DFT results

At the LAK level, a neutral vacant molybdenum site in NbMoS2Se2 (space group P-6m2) (supercell size: 24 atoms) shows a D(E) averaged from about 0.4 eV below to about 0.4 eV above EF of 0.656 states/eV per atom.

According to DFT-PBEsol, a (100) slab of ordered PdGe0.5Si0.5 (space group Pmn21) (film thickness 7.0 Å) has a D(E) averaged from about 0.2 eV below to about 0.2 eV above EF of 0.370 states/eV per atom.

At the DFT-PBEsol level, a copper-for-zinc substitution in monoclinic zinc tungstate (site fraction 1/4) shows a total spin magnetic moment of the cell of 1 Bohr magnetons and a largest local spin magnetic moment μ_spin of 0.611 Bohr magnetons.

According to DFT-PBEsol, a neutral vacant oxygen site (site 4 of 8) in LiGaMo2O8 (space group P-1) (supercell size: 24 atoms) has a calculated widest gap in the density of states around EF of 1.788 eV and a calculated HOMO-LUMO energy gap ΔEHL of 1.788 eV.

At the PET-MAD-S 1.6 (machine-learned potential) level, a (010) slab of M'-type yttrium tantalate (film thickness 11.1 Å) shows a surface energy of 0.85 J m⁻².

At the AM05 level, the (10-10) surface of Ba3NBi (space group P63/mmc) (6.7 Å film) shows an electron affinity χ of 1.60 eV.

According to DFT-PBEsol, Cd2HgSeTe2 (space group P3m1) (remark: without LO-TO splitting) has an ω_max(Γ) of 180 cm⁻¹.

At the MACE-MPA-0 (machine-learned potential) level, CoNi2Cu2 (space group I4/mmm) shows a formation energy from the elements of -0.02 eV/atom.

According to HSE06@PBE, ordered GaP0.5As0.5 (space group Pmc21) has a calculated band gap of 1.63 eV. In experiments on GaP0.5As0.5 (alloy, F-43m), the band gap is 2.0 eV (300 K).

According to PBE+D2, B27 titanium monosilicide (remark: doubtful: it includes the strain energy of another functional's geometry) has a formation energy from the elements of -0.82 eV/atom. When TiSi (Pnma) is measured, the formation enthalpy is -145 kJ/mol (direct reaction calorimetry).

According to DFT-PBE, NaBa3Ru2O9 (space group P63/mmc) (remark: not the ground state) has an a of 5.911 Å and a c of 14.69 Å. Experiment gives it a = 5.873, c = 14.468 Å (293 K, diffraction).

According to DFT-r2SCAN, a (11-20) slab of Al3NPAs (space group P3m1) (film thickness 3.7 Å) has a calculated minimum direct band gap of 2.090 eV.

According to DFT-PBE, a (010) slab of ordered Sn0.5Ge0.5O2 (space group Cmmm) (film thickness 10.0 Å) has a surface energy of 1.01 J m⁻².

According to r²SCAN+D3(BJ), potassium tetrabromopalladate(II) (K2PdBr4) (space group P4/mmm) has a calculated widest gap in the density of states around EF of 1.983 eV and a calculated HOMO-LUMO energy gap ΔEHL of 1.372 eV. Measurements on K2PdBr4 (P4/mmm) find an optical gap of 1.82 eV (single crystal, 8 K, optical absorption).

At the DFT-r2SCAN level, Ta3TiC4 (space group Pm-3m) shows a D(E) averaged from about 0.4 eV below to about 0.4 eV above EF of 0.291 states/eV per atom.

At the DFT-PBEsol level, the (110) surface of NbVO4 (space group I41md) (4.7 Å film) shows a surface energy of 1.05 J m⁻².